| compound | space group | case | method | remark | result | experiment |
|---|---|---|---|---|---|---|
| ZnIn2Se4 | Aem2 | +2.4% biaxial strain in the (001) plane | DFT (PBEsol) | - | distance from Se to its farthest first-shell neighbor 2.654 Å; ε_zz (z normal to the (001) plane) -2.522 % | - |
| Ag₂O₃ | Fdd2, #43 | +0.8% uniaxial strain along [001] | GLLB-SC | - | computed direct band gap 1.545 eV | - |
| BN | P-6m2, #187 | +0.8% biaxial strain in the (0001) plane | GFN1-xTB (tight binding) | - | volume 9.4 A^3/atom | unstrained BN (F-43m): volume 5.91 Å³/atom (diffraction) |
| Cd2HgZnTe4 | P3m1 | P3m1 order with 40% unlike pairs | r2SCAN meta-GGA | - | volume 33.7 A^3/atom | - |
| ordered Ga₀.₅Al₀.₅Bi | P-4m2, #115 | +2% uniaxial strain along [001], other dimensions held | HSE06 hybrid DFT | - | computed band gap E_g 0.00 eV | - |
| Ca₃Au₈ | Im-3m, #229 | at 3 GPa | DFT (PBEsol) | - | volume 21.0 A^3/atom | - |
| Co₂Ir | I4/mmm, #139 | at 2.5 GPa | DFT (PBE) | - | magnetic moment 0.00 μB per atom | - |
| TiSi₃O₈ | P3m1, #156 | +3% biaxial strain in the (10-10) plane | r2SCAN meta-GGA | doubtful | average electron effective mass 5.84 m_e | - |
| ordered In₀.₅Al₀.₅P₀.₅As₀.₅ | R3m, #160 | - | GFN1-xTB (tight binding) | - | volume 23.7 A^3/atom | - |
| TaP | P-6m2 | - | DFT (PBE) | - | density of states N(E) averaged over approximately E_F ± 0.2 eV 0.143 states/eV per atom | - |
| PbGeO₂ | Cm, #8 | at 2 GPa | rev-vdW-DF2 | - | a-axis lattice constant 4.903 Å; b lattice parameter 4.797 Å; lattice parameter c 11.21 Å; ρ 7.867 g/cm3; average distance from each atom to its closest neighbor 2.005 Å; shortest center-to-vertex distance in the Ge coordination polyhedron 1.908 Å | - |
| TeMoO₆ | P4/mmm, #123 | on the lattice of WMoO6 | DFT (PBE) | doubtful | density of states N(E) averaged over approximately E_F ± 0.2 eV 0.164 states/eV per atom | - |
| ordered InGa₀.₅Al₀.₅O₃ | Cm, #8 | - | r2SCAN meta-GGA | - | volume 11.6 A^3/atom | - |
| PtCo₂NiB₄ | Pm, #6 | - | MACE-MPA-0 (machine-learned potential) | - | volume 8.7 A^3/atom | - |
| TaCo₂Al | P4/mmm, #123 | - | r2SCAN meta-GGA | - | single-crystal elastic constant C12 102.7 GPa; single-crystal elastic constant C13 150.6 GPa; single-crystal elastic constant C33 300.8 GPa; single-crystal elastic constant C44 127.2 GPa; maximum spin magnetic moment on a single atom 1.180 μ_B; Poisson's ratio (Hill) 0.274 | TaCo2Al (Fm-3m): ordered moment 0.75 μB (for Co) |
| Sc₂Ge₂Te₅ | P-3m1, #164 | +1% biaxial strain in the (11-20) plane, other dimensions held | r²SCAN+rVV10 | doubtful | average electron effective mass 0.58 m_e | - |
| ordered InP₀.₂₅As₀.₇₅ | I-42m, #121 | - | r2SCAN meta-GGA | - | volume 27.8 A^3/atom | - |
| ordered In₀.₅Ga₁.₅O₃ | R3, #146 | +3% biaxial strain in the (0001) plane | DFT-LDA | - | a-axis lattice constant 5.243 Å; lattice parameter c 13.22 Å; ρ 6.646 g/cm3; average distance from each atom to its closest neighbor 1.970 Å; shortest center-to-vertex distance in the In coordination polyhedron 2.103 Å; distance from In to its farthest first-shell neighbor 2.270 Å | - |
| Janus PtSSe | P3m1, #156 | +1.6% biaxial strain in the (0001) plane | PBE+D3(BJ) | - | strain energy 6.270 meV atom⁻¹; avg. in-plane stress (+ = tension) 3.435 GPa | - |
| PbSb2O6 | R-3m | at 1.5 GPa | DFT (PBE) | - | relative volume variation -1.252 % | - |
| Li₂NbSe₂ | Fmm2, #42 | - | DFT (PBEsol) | - | volume 20.3 A^3/atom | - |
| GaGe₂SbTe₅ | P3m1, #156 | - | r²SCAN+rVV10 | - | density of states N(E) averaged over approximately E_F ± 0.2 eV 0.252 states/eV per atom | - |
| LiGaF4 | P-43m | - | PET-MAD-S 1.6 (machine-learned potential) | - | volume 12.3 A^3/atom | - |
| MoSeTe | P6₃mc, #186 | +0.5% biaxial strain in the (0001) plane | GW (G0W0@PBE) | - | computed band gap E_g 0.89 eV | - |
| BiGe2SbTe5 | P3m1 | - | rev-vdW-DF2 | - | volume 30.7 A^3/atom | - |
| CaTi₂SnO₆ | P4/mmm, #123 | - | MACE-MPA-0+D3(BJ) (machine-learned potential) | - | minimum optical phonon frequency ω_min at the Γ point (imaginary modes negative) -181.0 cm-1 | - |
| ordered BiTa₀.₅Nb₀.₅O₄ | Pm, #6 | +1.5% uniaxial strain along [100] | DFT (PBEsol) | - | distance from Ta to its farthest first-shell neighbor 2.102 Å; avg. transverse strain ε_T -0.147 % | - |
| Sc5InN6 | Cmmm | - | MACE-MPA-0 (machine-learned potential) | - | bulk modulus K 187 GPa | - |
| Fe₂Co₂PtNi | P4mm, #99 | -1.2% biaxial strain in the (001) plane | DFT (PBE) | - | ε_zz (z normal to the (001) plane) 1.865 % | - |
| C15 ZrV2 | Fd-3m | +2.4% biaxial strain in the (001) plane | LAK | - | density of states N(E) averaged over approximately E_F ± 0.2 eV 2.200 states/eV per atom | - |
| LaYTa₂O₈ | P2, #3 | -0.8% uniaxial strain along [001] | DFT (PBEsol) | - | volume 12.8 A^3/atom | - |
| cubic EuTiO₃ | - | - | SevenNet-0 (machine-learned potential) | - | volume 12.2 A^3/atom | volume 11.91 Å³/atom (diffraction) |